DFT results

compound; space group; case; functional; remark; result; measured
SrCaS2; P4/mmm; -; GGA-PBEsol; -; bulk elastic modulus 57 GPa; -
GaInO₃ II; -; +1.6% uniaxial strain along [0001]; PET-OMat-S (machine-learned potential); -; V/N 12 A^3/atom; unstrained GaInO3 (P63/mmc): volume = 11.42 Å³/atom (diffraction)
Cu₃Pt; Pm-3m; at 3 GPa; GGA-PBEsol; -; bulk elastic modulus 212 GPa; -
MgZnSe2; P3m1; -; GGA-PBE; -; hole eff. mass (directional harmonic avg.) 0.353 m0; -
AlIn₂N₂P; I-4m2; -; GGA-PBEsol; -; V/N 16 A^3/atom; -
half-Heusler HfNiSi; -; -; PBEsol+SOC; doubtful; hole eff. mass (directional harmonic avg.) 0.675 m0; -
delafossite CuGaO₂; R-3m; +3.6% uniaxial strain along [0001], other dimensions held; PET-OMat-S+D3(BJ) (machine-learned potential); -; "strain energy 19.70 meV/atom; σ (uniaxial, tension positive) 15.16 GPa"; -
CNNaO; R3m; -; LDA; -; average electron effective mass 0.61 m0; -